According to LDA, GaSnSb (P-3m1) (-1.5% uniaxial strain along [1-100]) has a volume of 30 Å³ per atom. According to r²SCAN, Mg2Hg2SSeTe2 (Cmm2) has a volume of 30 Å³ per atom. At the WC level, orthorhombic LuMg<sub>5</sub>Pd<sub>3</sub>Zn<sub>3</sub> (#44) shows an E<sub>form</sub> of -0.4 eV/atom. At the HSE06 level, MnTiF6 (P-1) shows a net spin moment of 0.0 μ_B/atom. According to PBEsol, tetragonal PbCaF<sub>4</sub> (#141) has a θ<sub>D</sub> from elastic constants of 302.6 K. According to HSE06, orthorhombic tin monotelluride (SnTe) (#62) (under an applied pressure of 4 GPa) has a calculated band gap of 0.0 eV. Measurements on SnTe (NaCl type, Fm-3m) at ambient pressure find a band gap of 0.3 eV. According to HISS, orthorhombic ordered VGe<sub>0.5</sub>Si<sub>1.5</sub> (#38) (fixed W<sub>2</sub>GeSi<sub>3</sub> cell) has a calculated band gap of 0.0 eV. At the LDA level, SnGeSi4 (I-4m2) (-1.5% biaxial strain in the (001) plane) shows a volume of 22 Å³ per atom. According to GW (G0W0 from HSE06), monoclinic RbTlIn<sub>2</sub>Cl<sub>4</sub> (#10) has a calculated minimum vertical band gap of 3.777 eV. According to PET-OMat-S (machine-learned potential), rhombohedral In<sub>2</sub>Al<sub>2</sub>PSb<sub>3</sub> (#160) ((0001) biaxial strain, ε = -2%) has a volume of 30 Å³ per atom. At the evGW0@r²SCAN level, CaZnBr2 (R-3m) shows a calculated minimum vertical band gap of 5.948 eV. At the PBEsol level, tetragonal CaIrN (#131) shows a min. optical phonon freq. at Γ (imag. as negative) of 67.80 1/cm. According to r²SCAN, monoclinic ordered Si<sub>1.5</sub>Ge<sub>0.5</sub>C<sub>3</sub> (#8) (+1.5% equibiaxial strain in (100), other strain components zero) has a min. optical phonon freq. at Γ (imag. as negative) of 161.8 1/cm. At the MACE-MPA-0 (machine-learned potential) level, cubic Ni<sub>3</sub>PtN (#221) (remark: without LO-TO splitting) shows a highest-frequency Γ mode without LO–TO splitting of 439 1/cm. According to HSE06, PtCoSi (F-43m) has a calculated band gap of 0.0 eV. At the r²SCAN+rVV10 level, monoclinic TaB<sub>3</sub> (#12) (fixed VB<sub>3</sub> cell) shows an electronic DOS in a window of about ±0.2 eV centered on the Fermi energy of 0.085 states/eV per atom. According to HSE06, triclinic Cs<sub>2</sub>Hg<sub>3</sub>Hf<sub>2</sub>S<sub>8</sub> (#2) has an E<sub>form</sub> of -1.1 eV/atom. According to AM05, trigonal Li<sub>3</sub>Lu<sub>2</sub>ScTe<sub>6</sub> (#162) has a volume of 26 Å³ per atom. At the PBEsol level, orthorhombic MgFeO<sub>4</sub> (#30) shows a v<sub>L</sub> (polycrystal) of 6.636 km/s, an isotropic aggregate V<sub>S</sub> of 3.242 km/s and a θ<sub>D</sub> from elastic constants of 506.4 K. According to PBEsol, monoclinic yttrium orthoniobate (YNbO<sub>4</sub>) (#12) has a calculated band gap of 3.4 eV. In experiments on YNbO4 (C2/c), the optical gap is 4.4 eV (at an unstated temperature, from Tauc plots of transmittance, on a single crystal). At the LDA level, RbNaTeI6 (P312) (remark: doubtful) shows an orientationally averaged effective hole mass (harmonic average) of 3.080 m_0. According to PBEsol, CaAgF4 (I4/mcm) (remark: without LO-TO splitting) has a highest-frequency Γ mode without LO–TO splitting of 433 1/cm. According to r²SCAN, Sr2HgF6 (Immm) has a total (electronic + ionic) dielectric constant of 8. According to r²SCAN, Ni5SbTe2 (I4/mmm) (remark: doubtful: it includes the strain energy of another functional's geometry) has an E<sub>form</sub> of -0.2 eV/atom. At the PBEsol level, cubic V<sub>2</sub>MoCr (#216) ((001) biaxial strain, ε = -1.5%) shows an electronic DOS in a window of about ±0.2 eV centered on the Fermi energy of 0.828 states/eV per atom, a mean Fermi velocity ⟨v<sub>F</sub>⟩ of 5.153 10⁵ m/s, an E<sub>strain</sub> of 7.926 meV per atom and a mean biaxial stress (tension positive) of -6.807 GPa. At the LDA level, MgSO4 (I41/amd) shows an E<sub>form</sub> of -2.3 eV/atom. Experimentally, MgSO4 (orthorhombic) has a formation enthalpy of -1278.2 kJ/mol (298 K). At the r²SCAN+rVV10 level, hexagonal TiNiGe (#189) (fixed TiPdGe cell) shows an electronic DOS in a window of about ±0.2 eV centered on the Fermi energy of 0.615 states/eV per atom. According to r²SCAN, orthorhombic CsCuO<sub>2</sub> (#63) (remark: without LO-TO splitting) has a highest-frequency Γ mode without LO–TO splitting of 680 1/cm. At the r²SCAN level, monoclinic YScSn<sub>2</sub> (#6) shows an a of 4.384 Å, a b of 4.220 Å, a cell length c of 5.984 Å, a density of 5.985 g/cm3, a mean nearest-neighbour distance of 3.014 Å and an average nearest-neighbor distance around Sc (CN = 9) of 3.252 Å. At the AM05 level, YGa3N4 (Pmm2) shows a one-third of the trace of the high-frequency dielectric tensor of 6.675 and a static refractive index n(0) averaged over directions of 2.584. At the r²SCAN level, monoclinic SrTaP<sub>2</sub>O<sub>8</sub> (#12) shows an electronic DOS in a window of about ±0.4 eV centered on the Fermi energy of 0.316 states/eV per atom. At the PET-OMAD-S (machine-learned potential) level, CrB-type nickel monoboride shows a shear modulus (VRH average) of 111.6 GPa, a VRH-averaged elastic modulus E of 294.3 GPa, a ν<sub>VRH</sub> of 0.319, a v<sub>L</sub> (polycrystal) of 7.555 km/s, an isotropic aggregate V<sub>S</sub> of 3.895 km/s and a θ<sub>D</sub> from elastic constants of 653.4 K.